Compound	Symmetry	System	experiment	Functional	Remark	Highest phonon wavenumber at q = 0 (without LO–TO splitting) [1/cm]
TlSe-type TlInTe2	I4/mcm	-	-	PBEsol	without LO-TO splitting	183
Ga2AlAs3	I-4m2	-	-	PBEsol	without LO-TO splitting	372
TiRuIrAl	F-43m	-	-	PBEsol	without LO-TO splitting	330
α-Ti	P63/mmc	at 12 GPa	-	PET-MAD-S 1.6 (machine-learned potential)	without LO-TO splitting	265
TaRhAl2	P4/mmm	in the unit cell of TaRhCo2	-	PBEsol	without LO-TO splitting	472
ordered In0.75Ga0.25Sb	P-43m	-	-	PBEsol	without LO-TO splitting	194
tetragonal CsAuBr3 perovskite	I4/mmm	-	-	PBEsol	without LO-TO splitting	236
Ti2YN	P63/mmc	-	-	PBEsol	without LO-TO splitting	568
B2 CoAl	-	P = 12 GPa	-	PBEsol	without LO-TO splitting	376
AgCd	Pm-3m	-	-	r²SCAN	without LO-TO splitting	130
ScInN2	I-42d	-	-	PET-OMat-S (machine-learned potential)	without LO-TO splitting	587
AlB2N2P	P3m1	-	-	PBEsol	without LO-TO splitting	1040
NaSbF6	Fm-3m	-	-	PBEsol	without LO-TO splitting	628
fluorite-type LaH2	-	(001) in-plane biaxial strain of -1%	-	PBEsol	without LO-TO splitting	975
cubic Mg2Sn	-	+3% biaxial strain parallel to (001), zero out-of-plane strain	unstrained Mg2Sn (antifluorite, Fm-3m): highest zone-centre phonon 221 cm⁻¹ (ceramic, 300 K, Raman spectroscopy)	PBEsol	without LO-TO splitting	209
NbO	Pm-3m	P = 3 GPa	-	PET-OMAD-S (machine-learned potential)	without LO-TO splitting	498
HfSiC2	R3m	-	-	PBE	without LO-TO splitting	764
TiTaRuAl	P4mm	-	-	r²SCAN	without LO-TO splitting	293
CaO	-	(001) in-plane biaxial strain of +3.6%	unstrained CaO (Fm-3m): highest zone-centre phonon 311 cm⁻¹	PBEsol	without LO-TO splitting	325
PdPtGe	I-4m2	-	-	PET-OMat-S (machine-learned potential)	without LO-TO splitting	214
Mo3Ag	Pm-3m	-	-	EAM (force field)	without LO-TO splitting	204
hcp Cd	-	-	-	PET-OMat-S (machine-learned potential)	without LO-TO splitting	102
TaRuRhAl	P4mm	-	-	PBEsol	without LO-TO splitting	340
rhombohedral Al4C3	R-3m	(0001) in-plane biaxial strain of +0.5%	unstrained Al4C3 (R-3m): highest zone-centre phonon 864.4 cm⁻¹ (powder, Raman)	PBEsol	without LO-TO splitting	861
Ta2CuAl	P4/mmm	-	-	EAM (force field)	doubtful: it relaxed to a cell whose proportions differ from the given one's by over 8%; without LO-TO splitting	249
zinc-blende CdS	-	(001) in-plane biaxial strain of +4.5%	CdS (F-43m): highest zone-centre phonon 246 cm⁻¹ (film, 4.1 nm, 100 K, in situ resonant Raman)	PBEsol	without LO-TO splitting	231
PdAuSiSb	P3m1	-	-	r²SCAN	without LO-TO splitting	201
zinc-blende ZnS	-	-	highest zone-centre phonon 277.5 cm⁻¹ (16 K, Raman scattering)	PBEsol	without LO-TO splitting	277
hcp Ag	P63/mmc	(0001) in-plane biaxial strain of +1%	-	r²SCAN	without LO-TO splitting	167
HfWMoC3	P3m1	-	-	PET-OMAD-S (machine-learned potential)	without LO-TO splitting	676
Ti2CO	R-3m	-	-	PBEsol	without LO-TO splitting	698
WCu2Pt	P4/mmm	-	-	PET-OMat-S (machine-learned potential)	without LO-TO splitting	190